- WMoO6 (R3m, No. 160), under biaxial strain of -1% in the (0001) plane: HSE06+BSE binding energy of the first direct exciton 0.559 eV, 589 nm refractive index with excitonic contributions included 2.429
- CdFe2O4 (Imma): PBEsol formation energy per atom -1.2 eV per atom [expt.: CdFe2O4 (Fd-3m): formation enthalpy = -1065 kJ/mol (298 K)]
- CrGeAl2 (I4/mmm, No. 139), external pressure of 5 GPa: BEEF-vdW electronic DOS in a window of about ±0.4 eV centered on the Fermi energy 0.583 states/eV per atom, maximum local spin moment 1.882 μ_B
- Mo3Pt3Co2 (Pmm2, No. 25): BLYP electronic DOS in a window of about ±0.2 eV centered on the Fermi energy 0.997 states/eV per atom, spin polarisation near the Fermi level -20.09 %, maximum local spin moment 1.353 μ_B
- Lu2V2O7 (Fd-3m, No. 227), with the lattice vectors of Lu2Zr2O7: r2SCAN magnetic moment 0.2 μB/atom [expt.: Lu2V2O7 (Fd-3m): net moment = 0.176 μB/atom (at 5 K, by magnetisation measurements, on a polycrystal)]
- GaAlPAs (Pmm2, No. 25), under biaxial strain of +2.25% in the (100) plane: PBEsol calculated band-gap energy 0.9 eV
- Mg2Pb3S3Se2 (Imm2, No. 44): HSE06 calculated band-gap energy 1.1 eV
- CrHfCN (R3m): PET-OMat-S (machine-learned potential) (remark: not the ground state) minimum optical phonon frequency ω_min at the Γ point (imaginary modes negative) 140.7 cm^-1
- zincblende SnGe: GFN1-xTB (tight binding) (remark: without LO-TO splitting) highest optical phonon frequency at Γ 229 cm^-1
- RbAgSiF6 (P312, No. 149): PBEsol length of lattice vector a 5.750 Å, unit-cell parameter c 5.402 Å, density 3.601 g/cm3, ⟨dNN⟩ 1.913 Å
- Sr2HFBr2 (P-4m2, No. 115): MVS calculated band-gap energy 5.0 eV
- Pb3SnCd2Te6 (P-3m1, No. 164), ordered P-3m1 structure with 17% unlike-atom pairs: MACE-MPA-0 (machine-learned potential) mean atomic volume 33 A^3/atom
- MnZn3Te2Se2 (Cmm2, No. 35): PBEsol+SOC (remark: not the ground state) maximum local spin moment 3.988 μ_B, largest magnitude of the atomic orbital moment μL 0.035 μ_B
- B2NAs, atomically thin sheet: GFN1-xTB (tight binding) minimum optical phonon frequency ω_min at the Γ point (imaginary modes negative) 142.8 cm^-1
- Ge7Si6C (R3m, No. 160), external pressure of 12 GPa: LDA calculated band-gap energy 0.0 eV
- Mn4Fe2AlGa (Pmmm, No. 47): LDA (VWN) magnetic moment 1.3 μB/atom
- Cl3F (Cmc21, No. 36): r²SCAN+D3(BJ) calculated band-gap energy 2.7 eV
- Ni4SnSi3 (Cmm2, No. 35): HSE06 mean atomic volume 13 A^3/atom
- Ag3P11 (Cm, No. 8), external pressure of 3 GPa: LDA hole effective mass (harmonic mean over directions) 0.324 m0
- Lu3YO6 (R-3, No. 148): r2SCAN mean atomic volume 14 A^3/atom
- CsRbCa2Bi2 (P4mm, No. 99): PET-MAD-S 1.6 (machine-learned potential) formation energy per atom -0.9 eV per atom
- Ag2SnSe2Te (Cmc21, No. 36), external pressure of 1.5 GPa: PBE0-1/3 mean atomic volume 29 A^3/atom
- Y2GaAlN4 (C2/m, No. 12), under uniaxial strain of +0.5% in the [010] direction: TASK calculated band-gap energy 2.0 eV
- SrLaInO4 (I4mm): DSH calculated band-gap energy 5.5 eV
- Cr6CoNi (P-6m2): PBEsol mean atomic volume 11 A^3/atom
- SnGe4Si7 (P3m1, No. 156): PBEsol formation energy per atom 0.1 eV per atom
- MoNi7 (Fm-3m, No. 225): PBEsol (remark: without LO-TO splitting) highest optical phonon frequency at Γ 289 cm^-1
- NiCu (Pm-3m, No. 221): optB86b-vdW mean atomic volume 11 A^3/atom
- Cs3TeO3F3 (R3, No. 146): PBEsol minimum optical phonon frequency ω_min at the Γ point (imaginary modes negative) 33.55 cm^-1, mean high-frequency relative permittivity 2.786, zero-frequency electronic refractive index (directional average) 1.669, double refraction (ne − no) -0.015
- Ru2CoPt4Cu (P4/mmm, No. 123), under biaxial strain of -0.5% in the (001) plane: PBEsol+DMFT max. long-lived d moment (PM state) 1.250 μ_B, largest equal-time local magnetic moment of any d shell 1.800 μ_B, m*/m_band 1.988
- Ti5Co4Pt (P4/mmm, No. 123): BLYP (remark: doubtful: it includes the strain energy of another functional's geometry) formation energy per atom -0.5 eV per atom
- Ba2BiSbO6 (Cm): SevenNet-l3i5+D3(BJ) (machine-learned potential) mean atomic volume 16 A^3/atom [expt.: Ba2BiSbO6 (R-3): volume = 15.66 Å³/atom (diffraction)]